DFT results

α-trisilicon tetranitride, +2.4% axial strain along [0001] at fixed cross-section
functional: DFT-PBE
remark: doubtful
energy relative to the unstrained cell: 7.946 meV/atom

trigonal SnHfS2Se2 (P3m1, trigonal), -3% isotropic strain within the (0001) plane
functional: LDA (VWN)
calculated band gap: 0.15 eV

tetragonal Cu2AgNi (P4mm, tetragonal)
functional: EAM (force field)
lowest optical phonon at the zone centre (negative if imaginary): 91.19 cm⁻¹

orthorhombic GeSi2O6 (C222, orthorhombic)
functional: GW (G0W0@PBE)
calculated band gap: 7.85 eV

ScInN2 (R-3m), +3% biaxial strain in the (10-10) plane, other dimensions held
functional: DFT-PBEsol
calculated smallest direct gap: 1.908 eV

tetragonal TaRbCs2O8 (I-42m, tetragonal), +2% isotropic strain within the (001) plane
functional: SevenNet-0 (machine-learned potential)
energy relative to the unstrained cell: 2.308 meV/atom
mean in-plane stress, positive in tension: 0.948 GPa

Be2Ti (Fd-3m), at 9 GPa
functional: DFT (r2SCAN)
net magnetic moment: 0.40 μB/atom

rhombohedral iron palladium (R-3m, rhombohedral), -2% isotropic strain within the (10-10) plane
functional: DFT-PBE
volume: 13.7 Å³/atom

ZnCd3Se4 (I-42m)
functional: PBE+D3(BJ)
remark: without LO-TO splitting
highest zone-center phonon frequency: 195 cm-1

TiNbCu3 (I4mm), +2.25% shear strain between [110] and [001]
functional: DFT-PBEsol
density of states within about 0.2 eV of the Fermi level: 0.607 states/eV per atom
spin polarisation near the Fermi level: 0.38 %
largest spin moment on one atom: 0.186 μB
energy relative to the unstrained cell: 1.739 meV/atom
shear stress: 1.801 GPa

hexagonal Ni2In (P63/mmc)
functional: DFT (LDA)
volume: 13.1 Å³/atom
expt.: volume = 13.56 Å³/atom (diffraction)

8H-SiC (P63mc), +0.75% uniaxial strain along [11-20]
functional: optB88-vdW
hole mass (harmonic mean over directions): 0.665 m_e
expt.: unstrained SiC (alpha, wurtzite, P63mc): hole mass = 1 m_e (300 K)

trigonal Al3Ga3PAs5 (P3m1, trigonal)
functional: GFN1-xTB (tight binding)
bulk modulus: 63 GPa

Cd4HgTe5 (Imm2)
functional: DFT (r2SCAN)
mean electron effective mass: 0.07 m_e

cubic cesium titanium(IV) chloride (Fm-3m, cubic), external pressure of 6 GPa
functional: DFT-PBE
volume: 25.1 Å³/atom
expt.: Cs2TiCl6 (Fm-3m) at ambient pressure: volume = 29.64 Å³/atom (diffraction)

molybdenum(IV) sulfide, sheet
functional: DFT-PBE
lattice constant a: 3.183 Å
mean distance to the nearest neighbour: 2.413 Å
height between the outermost atoms: 3.127 Å
shortest distance from Mo to its first shell of neighbours: 2.413 Å
longest distance from Mo to its first shell of neighbours: 2.413 Å

cubic Pb2ScTaO6 (Fm-3m)
functional: DFT (r2SCAN)
mean electron effective mass: 0.29 m_e

GeSi11 (C2), +0.75% shear strain between [100] and [010]
functional: DFT (r2SCAN)
hole mass (harmonic mean over directions): 0.216 m_e
energy relative to the unstrained cell: 0.294 meV/atom
shear stress: 0.612 GPa

trigonal MoWSnSe6 (P3m1, trigonal)
functional: rev-vdW-DF2
density: 7.236 g/cm³
mean distance to the nearest neighbour: 2.612 Å
lattice constant a: 3.542 Å
lattice constant c: 18.42 Å
mean distance from the W site to its 6 nearest neighbours: 2.586 Å

Pt5S7Se3 (P3m1), P3m1 order with 30% unlike pairs
functional: DFT-PBE
remark: doubtful: it includes the strain energy of another functional's geometry
formation energy: -0.35 eV/atom

hexagonal ZnSnS2 (P-6m2, hexagonal)
functional: rev-vdW-DF2
volume: 27.9 Å³/atom

Bi3SbSe6, sheet
functional: HSE03
calculated smallest direct gap: 1.433 eV

PbCsI2Br perovskite (P4/mmm, tetragonal)
functional: HSE06@PBE
calculated band gap: 1.78 eV

Sb2Se2Te (R3m), +3% biaxial strain in the (0001) plane, other dimensions held
functional: PBE+D3(BJ)
mean distance to the nearest neighbour: 2.946 Å
shortest distance from Sb to its first shell of neighbours: 2.858 Å
longest distance from Sb to its first shell of neighbours: 3.044 Å